Crystal & Space group & System & observed & Functional & Result \\
\hline
HfNi$_{2}$Sb & P6$_{3}$/mmc & - & - & PBEsol & lattice constant a 4.168 Å; lattice constant c 8.127 Å; density 11.34 g/cm³; mean distance to the nearest neighbour 2.561 Å \\
Pt$_{2}$CuAl & P4/mmm & +1.2% [001] uniaxial strain & - & PBEsol & lattice constant a 3.926 Å; lattice constant c 3.542 Å; density 14.62 g/cm³; mean distance to the nearest neighbour 2.644 Å; shortest distance from Cu to its first shell of neighbours 2.644 Å; longest distance from Cu to its first shell of neighbours 2.776 Å \\
CsLaZr2Se6 & P-6m2 & - & - & PBEsol & lattice constant a 7.002 Å; lattice constant c 6.205 Å; density 5.848 g/cm³; mean distance to the nearest neighbour 2.828 Å \\
Ba$_{3}$ZrTi$_{2}$O$_{9}$ & P4mm & ε$_{biax}$ = +2% in the (001) plane & - & PBEsol & lattice constant a 4.133 Å; lattice constant c 11.95 Å; density 6.044 g/cm³; mean distance to the nearest neighbour 2.170 Å; longest distance from O to its first shell of neighbours 2.115 Å; strain normal to the (001) plane -1.592 % \\
Pt$_{4}$TiSi$_{3}$ & Pm & ε$_{biax}$ = -1.6% in the (010) plane & - & PBEsol & lattice constant a 5.655 Å; lattice constant b 3.768 Å; lattice constant c 5.750 Å; density 12.40 g/cm³; mean distance to the nearest neighbour 2.415 Å; shortest distance from Pt to its first shell of neighbours 2.358 Å \\
GeWO$_{5}$ & Pmma & +1% [100] uniaxial strain & - & PBE & lattice constant a 6.833 Å; lattice constant b 3.729 Å; lattice constant c 6.144 Å; density 7.137 g/cm³; mean distance to the nearest neighbour 1.899 Å; shortest distance from Ge to its first shell of neighbours 1.865 Å \\
ordered GaSe$_{0.5}$S$_{0.5}$ & - & two-dimensional structure & - & PBEsol & lattice constant a 3.669 Å; mean distance to the nearest neighbour 2.407 Å; height between the outermost atoms 4.729 Å; shortest distance from Ga to its first shell of neighbours 2.369 Å; longest distance from Ga to its first shell of neighbours 2.446 Å \\
Ni$_{4}$PbP$_{10}$ & R3m & - & - & PBE & lattice constant a 7.068 Å; lattice constant c 17.74 Å \\
SiC & R-3m & - & SiC (phase not stated): density 3.2 g/cm³ (fiber) & PBE & lattice constant a 3.097 Å; lattice constant c 16.02 Å; density 3.002 g/cm³; mean distance to the nearest neighbour 1.762 Å \\
Fe$_{3}$Co$_{2}$Pt & Imma & - & - & PBE & lattice constant a 3.910 Å; lattice constant b 6.459 Å; lattice constant c 11.77 Å; density 10.74 g/cm³; mean distance to the nearest neighbour 2.471 Å; shortest distance from Co to its first shell of neighbours 2.431 Å \\
InGaAlAs$_{3}$ & Imm2 & - & - & PBEsol & lattice constant a 4.103 Å; lattice constant b 4.111 Å; lattice constant c 17.43 Å; density 4.927 g/cm³; mean distance to the nearest neighbour 2.491 Å \\
ordered W$_{0.25}$Mo$_{0.75}$Te$_{2}$ & Pm & +1% [010] uniaxial strain & - & PBE+D3(BJ) & lattice constant a 6.297 Å; lattice constant b 3.510 Å; lattice constant c 13.31 Å; density 8.443 g/cm³; mean distance to the nearest neighbour 2.736 Å; shortest distance from Mo to its first shell of neighbours 2.700 Å \\
Pb$_{2}$SnS$_{2}$Se & Imm2 & ε$_{biax}$ = +1.5% in the (001) plane & - & PBEsol & lattice constant a 4.235 Å; lattice constant b 6.014 Å; lattice constant c 12.40 Å; density 7.108 g/cm³; mean distance to the nearest neighbour 2.923 Å; shortest distance from S to its first shell of neighbours 2.881 Å \\
CdMnO$_{2}$ & R$\bar{3}$m & ε$_{biax}$ = -1.2% in the (0001) plane & - & PBE & lattice constant a 3.225 Å; lattice constant c 16.26 Å; density 6.780 g/cm³; mean distance to the nearest neighbour 2.264 Å; shortest distance from Mn to its first shell of neighbours 2.222 Å; longest distance from Mn to its first shell of neighbours 2.222 Å \\
ZrMoN2 & P-3m1 & -2% uniaxial strain along [0001] & - & PBEsol & lattice constant a 2.955 Å; lattice constant c 5.694 Å; density 8.297 g/cm³; mean distance to the nearest neighbour 2.199 Å; shortest distance from Zr to its first shell of neighbours 2.271 Å; longest distance from Zr to its first shell of neighbours 2.271 Å \\
Ba$_{2}$ZrTiO$_{6}$ & Pmm2 & - & - & PBE & lattice constant a 4.148 Å; lattice constant b 8.197 Å; lattice constant c 4.229 Å; density 5.888 g/cm³; mean distance to the nearest neighbour 2.158 Å \\
MgCdHg2Te4 & Pmm2 & -1.5% uniaxial strain along [001] & - & r2SCAN & lattice constant a 4.669 Å; lattice constant b 9.328 Å; lattice constant c 6.410 Å; density 6.236 g/cm³; mean distance to the nearest neighbour 2.816 Å; shortest distance from Hg to its first shell of neighbours 2.843 Å \\
Ta$_{6}$NbC$_{7}$ & R$\bar{3}$m & - & - & PBEsol & lattice constant a 3.143 Å; lattice constant c 53.88 Å; density 13.65 g/cm³; mean distance to the nearest neighbour 2.219 Å; shortest distance from Ta to its first shell of neighbours 2.212 Å; longest distance from Ta to its first shell of neighbours 2.225 Å \\
ordered W$_{0.5}$Mo$_{0.5}$S$_{2}$ & P$\bar{6}$m2 & - & - & PBE+D3(BJ) & lattice constant a 3.152 Å; lattice constant c 12.12 Å; density 6.500 g/cm³; mean distance to the nearest neighbour 2.404 Å; shortest distance from W to its first shell of neighbours 2.407 Å; longest distance from W to its first shell of neighbours 2.407 Å \\
LiTi$_{3}$Se$_{6}$ & P$\bar{3}$m1 & ε$_{biax}$ = +2.4% in the (0001) plane & - & PBE+D3(BJ) & lattice constant a 3.598 Å; lattice constant c 17.89 Å; density 5.169 g/cm³; mean distance to the nearest neighbour 2.574 Å; shortest distance from Ti to its first shell of neighbours 2.549 Å; longest distance from Ti to its first shell of neighbours 2.609 Å \\
ZnC$_{2}$Se$_{2}$ & Pc & ε$_{biax}$ = +2.4% in the (010) plane & - & PBEsol & lattice constant a 5.356 Å; lattice constant b 4.334 Å; lattice constant c 7.005 Å; density 5.287 g/cm³; mean distance to the nearest neighbour 1.813 Å; shortest distance from Zn to its first shell of neighbours 2.110 Å \\
Ta$_{2}$Se$_{5}$ & Cmmm & at 0.5 gigapascals & - & PBE & lattice constant a 5.155 Å; lattice constant b 15.50 Å; lattice constant c 4.998 Å; density 6.292 g/cm³; mean distance to the nearest neighbour 2.512 Å; shortest distance from Ta to its first shell of neighbours 2.475 Å \\
Ag3Cu3Sn2 & Amm2 & +0.5% uniaxial strain along [010] & - & PBE & lattice constant a 4.492 Å; lattice constant b 11.86 Å; lattice constant c 10.34 Å; density 9.060 g/cm³; mean distance to the nearest neighbour 2.747 Å; shortest distance from Sn to its first shell of neighbours 2.758 Å \\
Ba$_{2}$FeNbO$_{6}$ (barium iron niobate) & P4/mmm & ε$_{biax}$ = +0.8% in the (110) plane & - & PBEsol & lattice constant a 3.998 Å; lattice constant c 8.308 Å; density 6.495 g/cm³; mean distance to the nearest neighbour 2.140 Å; shortest distance from Ba to its first shell of neighbours 2.765 Å; longest distance from Ba to its first shell of neighbours 3.005 Å \\
TaNbO5 & C2/m & at 6 GPa & - & r2SCAN & lattice constant a 7.611 Å; lattice constant b 7.665 Å; lattice constant c 6.782 Å; density 6.221 g/cm³; mean distance to the nearest neighbour 1.910 Å; shortest distance from O to its first shell of neighbours 1.873 Å \\
ordered Hf$_{0.5}$Zr$_{0.5}$Si & Pmc2$_{1}$ & - & - & PBE & lattice constant a 3.797 Å; lattice constant b 5.286 Å; lattice constant c 6.962 Å; density 7.745 g/cm³; mean distance to the nearest neighbour 2.601 Å; shortest distance from Hf to its first shell of neighbours 2.728 Å \\
lanarkite (Pb$_{2}$SO$_{5}$) & - & ε$_{biax}$ = -1% in the (001) plane & Pb2SO5 (C2/m): a = 13.746, b = 5.696, c = 7.066 Å (on the paper's own axes); unstrained Pb2SO5 (lanarkite, C2/m): density 6.92 g/cm³ (single crystal, flotation) & r2SCAN & lattice constant a 13.64 Å; lattice constant b 5.643 Å; lattice constant c 7.085 Å; density 7.051 g/cm³; mean distance to the nearest neighbour 1.788 Å; shortest distance from S to its first shell of neighbours 1.477 Å \\
ordered Ge$_{0.25}$Si$_{0.75}$O$_{2}$ & C2/m & -1% [001] uniaxial strain & - & PBEsol & lattice constant a 8.558 Å; lattice constant b 5.500 Å; lattice constant c 4.227 Å; density 4.756 g/cm³; mean distance to the nearest neighbour 1.786 Å; shortest distance from Ge to its first shell of neighbours 1.868 Å \\
ordered Mg$_{0.25}$Zn$_{0.75}$Te & Amm2 & ε$_{biax}$ = +1.5% in the (001) plane & - & r2SCAN & lattice constant a 4.445 Å; lattice constant b 8.904 Å; lattice constant c 12.21 Å; density 5.026 g/cm³; mean distance to the nearest neighbour 2.676 Å; shortest distance from Zn to its first shell of neighbours 2.653 Å \\
fcc cobalt & - & FM ordering & Co (fcc, Fm-3m): density 8.8 g/cm³ (298 K); Co (γ, fcc, Fm-3m): a = 3.54 Å (high-temperature phase) & PBEsol & lattice constant a 3.471 Å; density 9.364 g/cm³; mean distance to the nearest neighbour 2.454 Å \\
H$_{2}$CoO$_{2}$ & P$\bar{3}$m1 & ε$_{biax}$ = -0.8% in the (0001) plane & unstrained H2CoO2 (β, C6 type, P-3m1): a = 3.195, c = 4.66 Å, density 3.81 g/cm³ & r2SCAN+rVV10 & lattice constant a 3.095 Å; lattice constant c 4.543 Å; density 4.095 g/cm³; mean distance to the nearest neighbour 1.190 Å; shortest distance from O to its first shell of neighbours 0.968 Å; longest distance from O to its first shell of neighbours 0.968 Å \\
Zr$_{4}$Co$_{2}$In$_{5}$ & P2/m & ε$_{biax}$ = +3% in the (001) plane & - & PBEsol & lattice constant a 7.657 Å; lattice constant b 3.352 Å; lattice constant c 8.766 Å; density 7.825 g/cm³; mean distance to the nearest neighbour 2.690 Å; shortest distance from In to its first shell of neighbours 2.766 Å \\